Simulation summary

C10H4F3NO2S in P2_1/c, no. 14
functional: rVV10
volume: 10.9 Å^3/atom
observed: volume = 11.35 Å³/atom (120 K, diffraction)

Cr2P (dichromium phosphide) in Fm-3m, no. 225
functional: OFR2
volume: 13.3 Å^3/atom
observed: Cr2P (Imm2): volume = 12.10 Å³/atom (diffraction)